First-principles data

We ran DFT-r2SCAN on pseudocubic In2CdSe4 (under biaxial strain of -0.5% in the (001) plane) and found that its calculated bandgap energy is 1.4 eV. Experiment gives unstrained In2CdSe4 (α, P-42m) a band gap of 1.55 eV (indirect, photoconductivity).
We ran DFT-HSE06 on Al4Se3S in P3m1, trigonal and found that its calculated bandgap energy is 1.9 eV.
When the lanthanum titanium oxide La4Ti3O12 in R-3, rhombohedral is calculated with DFT-HSE06, the calculated bandgap energy is 4.5 eV. In the lab, La4Ti3O12 (R-3) shows a band gap of 3.95 eV (powder, diffuse reflectance onset).
When the indium aluminum nitride In5AlN6 in P3m1, trigonal is calculated with DFT-HSE06, the calculated bandgap energy is 1.1 eV.
When the strontium zirconium cobalt germanide SrZrCo4Ge4 in C2/m, monoclinic is calculated with PBE+D2, the calculated bandgap energy is 0.0 eV.
We ran rev-vdW-DF2 on W2MoSi6 in C2/m and found that its calculated bandgap energy is 0.0 eV.
When a two-dimensional structure of hafnium zirconium tantalum selenide Hf2ZrTaSe8 (-1% in-plane uniaxial strain perpendicular to the shortest lattice vector) is calculated with WC, the calculated bandgap energy is 0.0 eV.
When Hg3Cu6As4S12 in R3, rhombohedral is calculated with DFT-PBE, the calculated bandgap energy is 0.4 eV.
We ran DFT-HSE06 on a two-dimensional structure of GaTlSSe and found that its calculated bandgap energy is 2.3 eV.
When Pb2MgS2Se in Immm, orthorhombic is calculated with DFT-PBE, the calculated bandgap energy is 0.6 eV.
When ThTc2Si2 in I4/mmm (-1.6% biaxial strain in the (001) plane) is calculated with r2SCAN+SOC, the calculated bandgap energy is 0.0 eV.
We ran DFT-PBE on intermetallic Ag2PdSn in Pm, monoclinic (under biaxial strain of -0.5% in the (100) plane) and found that its calculated bandgap energy is 0.0 eV.
We ran DFT-HSE06 on YScO3 in R3c and found that its calculated bandgap energy is 6.3 eV. As measured, YScO3 (amorphous) has a band gap of 6.0 eV (film).
When GeZnO2 in Pmma, orthorhombic is calculated with DFT-HSE06, the calculated bandgap energy is 1.0 eV.
When SiSn in P63mc is calculated with GLLB-SC, the calculated bandgap energy is 0.4 eV.
We ran DFT-r2SCAN on the barium calcium titanium oxide Ba2CaTi3O9 in Cmmm, orthorhombic (+1.2% shear, axes [001] and [100]) and found that its calculated bandgap energy is 2.2 eV.